Calculated properties

Calculations on the (110) surface plane of tetragonal Cu2Pt3 (P4/m, No. 83) (film thickness 4.3 Å) with rev-vdW-DF2 yield a density of states N(E) averaged over approximately E_F ± 0.2 eV of 1.138 states/eV per atom.

Calculations on orthorhombic ZnSe (Cmc2_1, No. 36) with vdW-DF2 yield a shear modulus (VRH average) of 22.85 GPa, a polycrystalline Young's modulus (Hill) of 58.83 GPa, a ν_VRH of 0.287, a polycrystalline longitudinal sound velocity of 4.047 km s⁻¹, a transverse wave speed c_T in a polycrystalline solid of 2.212 km s⁻¹ and a θ_D from elastic constants of 249.0 K. In experiments on ZnSe (F-43m), the shear modulus is 29.1 GPa, the Poisson's ratio is 0.28 (polycrystal, CVD), the longitudinal speed of sound is 4.27 km/s (298 K), the transverse speed of sound is 2.46 km/s and the Debye temperature is 271 K (calorimetric, low-temperature heat capacity). In experiments on ZnSe (zincblende, F-43m), the Young's modulus is 67 GPa.

Calculations on a Mn-on-Cr substitution (site 2 of 3) in trigonal Mo2WCr3C6 (P3m1, No. 156) (16.7% Mn-doped) with TM yield a density of states N(E) averaged over approximately E_F ± 0.4 eV of 0.342 states/eV per atom.

Calculations on MgSc2Sn2 (P4/mbm) with v2-sregTM yield a theoretical band gap E_g of 0.00 eV.

Calculations on Fe substituting for W (site 2 of 3) in TaW3Se6Te2 (Pmm2) (1 in 6) with rVV10 yield a density of states N(E) averaged over approximately E_F ± 0.4 eV of 0.427 states/eV per atom, a spin polarization near the Fermi level of 25.44 %, a net spin magnetisation per cell of 1.867 μ_B and a largest atomic spin magnetic moment of 2.051 μ_B.

With r²SCAN+D3(BJ), we obtain for the (100) surface plane of tetragonal ordered Cd0.8Hg0.2Se (I-4m2, No. 119) (film thickness 8.6 Å) (remark: doubtful: it includes the strain energy of another functional's geometry) a surface energy per unit area of 0.43 J/m^2.

Calculations on a neutral vacant As site (next to 3 Al and 1 In) in trigonal ordered In0.25Al0.75P0.5As0.5 (P3m1, No. 156) (72-atom supercell) with HSE06 hybrid DFT yield a theoretical widest band gap in the vicinity of the Fermi level of 0.805 eV and a largest atomic spin magnetic moment of 0.204 μ_B.

With r2SCAN meta-GGA, we obtain for monoclinic NbAl2KO6 (C2/c, No. 15) (remark: doubtful: it includes the strain energy of another functional's geometry) an E_form of -2.92 eV/atom.

Calculations on neutral Fe on the Ti site in cubic InFe4Ti (F-43m, No. 216) (24-atom supercell) with r2SCAN meta-GGA (remark: doubtful) yield a density of states N(E) averaged over approximately E_F ± 0.4 eV of 0.761 states/eV per atom, a spin polarization near the Fermi level of -39.96 %, a net spin magnetisation per cell of 36 μ_B and a largest atomic spin magnetic moment of 3.021 μ_B.

Calculations on a neutral vacant Sr site (site 3 of 3) in monoclinic Ca2Sr5 (C2/m, No. 12) (Ca-rich environment, 28 atoms per supercell) with r2SCAN meta-GGA yield a ΔE_f of 1.18 eV.

With r2SCAN meta-GGA, we obtain for Ta5WRu4 (P4/mmm) a volume of 15.9 Å3/atom.

With DFT-LDA, we obtain for the (100) surface plane of tetragonal InCuNi2 (I-4m2, No. 119) (film thickness 7.5 Å) (remark: doubtful: it includes the strain energy of another functional's geometry) a surface energy per unit area of 1.95 J/m^2.

With WC, we obtain for an As-on-Sb substitution in hexagonal Ga3Ti7Hf3Sb3 (P-62m, No. 189) (1 out of 6) (remark: doubtful: it includes the strain energy of another functional's geometry) a substitution energy E_sub of -1.14 eV.

Calculations on the (010) surface plane of orthorhombic TiSnAg2S4 (Pmn2_1, No. 31) (film thickness 13.1 Å) with r2SCAN meta-GGA yield a theoretical minimum direct band gap of 1.351 eV.

With optPBE-vdW, we obtain for the (100) surface plane of tetragonal ordered Cd0.2Zn0.8O (I-4, No. 82) (film thickness 14.7 Å) (remark: doubtful: it includes the strain energy of another functional's geometry) a surface energy per unit area of 1.47 J/m^2.

Calculations on the (100) surface plane of tetragonal Au4Pd3Y (I4/mmm, No. 139) (film thickness 8.1 Å) with DFT (PBEsol) yield a surface energy per unit area of 1.38 J/m^2.

Calculations on a Hg-on-Na substitution (site 2 of 2) in rhombohedral SnCaNa2Br6 (R3, No. 146) (1 out of 6) with PBEsol+D3(BJ) yield a net spin magnetisation per cell of 1 μ_B and a largest atomic spin magnetic moment of 0.429 μ_B.

Calculations on Mg4NiCu (P4/mcc) with DFT (PBEsol) yield a lowest Γ-point phonon frequency excluding acoustic modes (imaginary reported as negative) of 74.93 1/cm.

Calculations on the (001) surface plane of orthorhombic SnAg5Sc6 (Immm, No. 71) (film thickness 21.7 Å) with DFT (PBEsol) yield a density of states N(E) averaged over approximately E_F ± 0.2 eV of 0.996 states/eV per atom.

Calculations on a neutral vacant Mo site (next to 4 Ta and 4 W) in trigonal Mo4W2Ta3 (P-3m1, No. 164) (36-atom supercell, elemental reference states) with DFT (PBEsol) yield a ΔE_f of 3.80 eV.

With DD-RSH-CAM, we obtain for an Au-on-Al substitution (6-fold site) in θ-Al2O3 (C2/m, No. 12) (1 out of 12) (remark: doubtful) a theoretical widest band gap in the vicinity of the Fermi level of 5.248 eV. Experimentally, undoped Al2O3 (θ, C2/m) has a band gap of 7.4 eV.

With r²SCAN+SOC, we obtain for the (11-20) surface plane of rhombohedral Sc2AsSe (R-3m, No. 166) (film thickness 7.6 Å) (remark: doubtful: it includes the strain energy of another functional's geometry) a surface energy per unit area of 1.23 J/m^2.

With r2SCAN meta-GGA, we obtain for LaAu2Ge2 (I4/mmm) a density of states N(E) averaged over approximately E_F ± 0.4 eV of 0.276 states/eV per atom.

Calculations on trigonal Rh3Mn2Sb (P-3m1, No. 164) with r2SCAN meta-GGA (remark: without LO-TO splitting) yield a highest optical phonon frequency at Γ of 228 1/cm.

With DFT (PBEsol), we obtain for orthorhombic Al8Co2Fe (Immm, No. 71) (remark: not the ground state) a volume of 13.5 Å3/atom.

Calculations on BaAuSbSe3 (P21/m) with r2SCAN meta-GGA yield a lattice constant a of 8.549 Å, a b of 4.104 Å, a lattice constant c of 10.15 Å, a density of 6.857 g/cm³, a nearest-neighbor distance averaged over all atoms of 2.753 Å and a ∠(a, c) of the conventional cell of 109.5 °.

With DFT (PBEsol), we obtain for a neutral vacant Ni site (8-fold site) in triclinic Ni3Si4 (P-1, No. 2) (35-atom supercell) a density of states N(E) averaged over approximately E_F ± 0.4 eV of 0.332 states/eV per atom.

With DFT (PBEsol), we obtain for Ba2Ga3Si (P-6m2) (remark: without LO-TO splitting) a highest optical phonon frequency at Γ of 317 1/cm.

Calculations on a neutral Sb interstitial in InGaAl3Sb5 (Imm2) (50-atom cell, from the pure elements) with DFT (PBEsol) yield a ΔE_f of 2.77 eV.

Calculations on MgCdTeS (Cm) with vdW-DF-cx yield an electron effective mass m* of 0.16 m_e.

With r2SCAN meta-GGA, we obtain for monoclinic AuMnO3 (P2_1/m, No. 11) (remark: not the ground state) a lattice constant a of 4.479 Å, a b of 5.906 Å and a lattice constant c of 4.932 Å.

Calculations on trigonal Al2SrGe2O8 (P-3, No. 147) with DFT (PBEsol) yield a volume of 14.8 Å3/atom.